Simulation summary

Formula; Space group; System; Functional; Remark; Result; measured
tetragonal BiPtO; P4/nmm; (101) surface plane; r2SCAN; -; surface energy 0.41 J/m2; -
Ra2FeWO6; I4/mmm; temperature: 300; r²SCAN+U; without scattering by spins; "lattice thermal conductivity in its best direction at 300 K by the Boltzmann equation in r2SCAN+U 5.95 W/(m K); mean lattice thermal conductivity with one isotope of each element at 300 K by the Boltzmann equation in r2SCAN+U 5.08 W/(m K); lattice thermal conductivity along a at 300 K by the Boltzmann equation in r2SCAN+U 4.62 W/(m K); lattice thermal conductivity along b at 300 K by the Boltzmann equation in r2SCAN+U 4.62 W/(m K); lattice thermal conductivity along c at 300 K by the Boltzmann equation in r2SCAN+U 5.95 W/(m K)"; -
hexagonal PtS; P6₂22; (11-22) surface plane; r2SCAN; -; surface energy 0.65 J/m2; -
trigonal Fe₅F₁₈; P-31m; -; r²SCAN+U; -; net moment 0.09 μB/atom; -
tetragonal La₂Cu₂In; P4/mbm; -; r2SCAN; -; volume 24.3 Å³/atom; volume = 24.39 Å³/atom (diffraction)
CdIn2S4; P-42m; -; r2SCAN; -; bulk modulus 38 GPa; CdIn2S4 (Fd-3m): bulk modulus = 78 GPa (powder, high-pressure X-ray diffraction)
orthorhombic Cs₃VSe₄; Pnma; (110) surface plane; r2SCAN; perhaps lowered by a distortion; surface energy 0.19 J/m2; -
monoclinic FeNbO₄; P2₁/c; -; r²SCAN+U, with HSE06's ε∞; -; highest vibration at Γ, with the longitudinal shift 839 cm⁻¹; -